PBE0@PBE gives KNaZn2F6 in Fm-3m, cubic a calculated Eg of 6.75 eV.

r2SCAN gives a (100) slab of TaWMo (thickness t ≈ 8 Å (ordered-cell indices), Re substitution at the outermost Mo sites) a calculated Eg of 0.00 eV.

LDA predicts that the (11-20) face of Si2GeSn in P3m1, trigonal (6.1-Å-thick slab passivated with hydrogen) has a calculated Eg of 1.79 eV.

PBE gives the (110) face of NbTaC2 in P4/mmm, tetragonal (slab thickness = 11.2 Å) a calculated Eg of 0.00 eV.

HSE06@PBE gives a (100) slab of Ga2PAs (thickness ≈ 8 Å, indexed as {11-20} in the underlying hexagonal cell, Sb substituted for the outermost As) a calculated Eg of 2.00 eV.

HSE06@PBE predicts that HfZrS4 in P2_1/c, monoclinic has a calculated Eg of 1.33 eV.

HSE06@PBE gives In3GaSe2S2 in P3m1, trigonal a calculated Eg of 1.31 eV.

GW (G0W0 from PBE) predicts that NaLiPNbS6 in R3, rhombohedral has a calculated Eg of 1.67 eV.

r²SCAN+rVV10 gives KLiNb2O6 in R3, rhombohedral a calculated Eg of 3.24 eV.

r2SCAN gives double perovskite Cs2AgSbCl6 in Fm-3m a calculated Eg of 1.69 eV.

HSE06@PBE gives the (11-20) surface of GaAlO3 in R3c (7.4 Å film) a calculated Eg of 3.79 eV. As measured, GaAlO3 (alloy, R-3c) has a band gap of 6.45 eV (film, XPS energy-loss onset).

revPBE gives the (100) face of orthorhombic palladium monosilicide (slab thickness = 8.3 Å) a calculated Eg of 0.00 eV. Experiment gives bulk PdSi (B31, Pnma) a band gap of 0 eV (a metal, no gap).